First-principles data

Ca2AsSb2 (space group Immm) / HSE06 / calculated band gap Eg 0.00 eV
Mo2H (space group I4_1/amd) / PBEsol (remark: doubtful) / resistivity ρ at 300 K 86.5 uOhm cm
Sc2ZrTiAg8 (space group I4/mmm) / PBEsol+DMFT / largest long-lived d-shell local moment in the paramagnetic state 0.908 μ_B / maximum instantaneous local moment of a d shell 1.824 μ_B / quasiparticle mass enhancement 1.721
wurtzite CdS, +0.5% biaxial strain in the (11-20) plane / MACE-MPA-0 (machine-learned potential) / E_strained − E_unstrained 0.286 meV atom⁻¹ / ⟨σ∥⟩ (tension positive) 0.356 GPa
Ca2SiO4 (space group Pbam) / PBEsol / electron effective mass m* 0.50 m₀
SnSi7 (space group Pmm2) / LDA / mean atomic volume 21.1 A^3/atom
FeAsTe (space group P2_1/c) / PBEsol / calculated Eg (direct) 0.782 eV
TaNbPd2 (space group P4/mmm) / AM05 / mean atomic volume 15.7 A^3/atom
In2Al2NSb3 (space group Pmm2) / PET-OMat-S (machine-learned potential) / formation energy from the elements 0.04 eV per atom
AlGaN2 (space group R3m), -0.8% biaxial strain in the (0001) plane / M06-HF / calculated Eg (direct) 10.61 eV
Cu2CdSnS2Te2 (space group Fmm2), at 2 GPa / SG4 / electronic DOS in a window of about ±0.2 eV centered on the Fermi energy 0.062 states/eV per atom
RbLiI2 (space group Immm) / PBEsol / mean electronic dielectric constant ε∞ 3.187 / long-wavelength index of refraction (isotropic average) 1.785
ZnHfN2 (space group I4_1/amd) / HSE06 / calculated band gap Eg 1.77 eV
theta-TaN, +0.75% biaxial strain in the (10-10) plane / HSE06 / electronic DOS in a window of about ±0.2 eV centered on the Fermi energy 0.017 states/eV per atom / E_strained − E_unstrained 3.211 meV atom⁻¹ / ⟨σ∥⟩ (tension positive) 6.258 GPa
marcasite FeS2 (space group Pnnm), at 8 GPa / r2SCAN / unit-cell parameter a 4.359 Å / b-axis lattice constant 5.324 Å / unit-cell edge length c 3.327 Å / calculated density 5.160 g/cm^3 / mean nearest-neighbour distance 2.180 Å / minimum first-shell distance around S 2.174 Å; vs experimental value: FeS2 (Pnnm): a = 4.445, b = 5.425, c = 3.386 Å (diffraction, on the paper's own axes); FeS2 (marcasite, Pnnm) at ambient pressure: density 4.89 g/cm³ (from specific gravity)
Pd7Hg (space group Fm-3m) / HSE06 / formation energy from the elements -0.13 eV per atom